First-principles data

We ran HISS+SOC on Cu2Hg2Sc2TeS5 [P1] and found that its volume per atom is 23.8 Å3/atom.
We ran r2SCAN+D3(BJ) on ZrS2Br2 [C2/m] and found that its volume per atom is 26.4 Å3/atom.
When Sc3Co2Pd [P4/mmm] is calculated with PET-OMat-S (machine-learned potential), the volume per atom is 16.2 Å3/atom.
We ran DFT-r2SCAN on Ta3Mo2Rh [P4/mmm] and found that its volume per atom is 16.4 Å3/atom.
When SrVO2 [C2/m] is calculated with vdW-DF-C09, the volume per atom is 12.4 Å3/atom.
We ran rVV10 on Hf2PtS5Se [P3m1] (+1% uniaxial strain along [1-100]) and found that its volume per atom is 22.1 Å3/atom.
When rock-salt InP (-1% biaxial strain in the (110) plane) is calculated with DFT-PBEsol, the volume per atom is 20.1 Å3/atom. As measured, unstrained InP (F-43m) has a volume of 25.41 Å³/atom (diffraction).
We ran EAM (force field) on Ta2AlCo5 [C222] (+2.4% uniaxial strain along [100]) and found that its volume per atom is 13.1 Å3/atom.
We ran DFT-HSE06 on MgZn2Te3 [P3m1] and found that its volume per atom is 30.5 Å3/atom.
We ran AM05 on Au4Pb4BiSb3 [P-43m] and found that its volume per atom is 26.9 Å3/atom.
We ran DFT-r2SCAN on LaGaZn [C2/m] and found that its volume per atom is 22.5 Å3/atom.
We ran SevenNet-l3i5 (machine-learned potential) on CaFe2S4 [I4/m] and found that its volume per atom is 19.0 Å3/atom.
When Mg2HgO3 [C2/m] is calculated with CAM-B3LYP+SOC, the volume per atom is 11.8 Å3/atom.
When Ca4RuIrRh2N4 [Fmmm] is calculated with DFT-HSE06, the volume per atom is 15.8 Å3/atom.
When Ti6InSn2 [P-62m] is calculated with DFT-PBEsol, the volume per atom is 18.5 Å3/atom.
We ran DFT-PBEsol on CdZn2S3 [P6_3mc] and found that its volume per atom is 20.9 Å3/atom.
We ran MACE-MPA-0 (machine-learned potential) on VRu2 [Immm] (+1.6% biaxial strain in the (100) plane) and found that its volume per atom is 14.0 Å3/atom.
When V4Mo [R-3m] is calculated with DFT-r2SCAN, the volume per atom is 13.7 Å3/atom.
When Mg2Pb2PAs3 [C2] is calculated with DFT-HSE06, the volume per atom is 28.4 Å3/atom.
When MnPd2 [Immm] is calculated with DFT-PBEsol (remark: not the ground state), the volume per atom is 14.4 Å3/atom.
When SrCrGe [P4/nmm] is calculated with SevenNet-0 (machine-learned potential) (remark: not the ground state), the volume per atom is 26.0 Å3/atom.
When CrB-type YGe [Cmcm] is calculated with DFT-r2SCAN, the volume per atom is 22.7 Å3/atom.
We ran DFT-HSE06 on NbV2Mo [C2] and found that its volume per atom is 14.8 Å3/atom.
We ran DFT-r2SCAN on La2Rh2Ag [P2/m] and found that its volume per atom is 23.7 Å3/atom.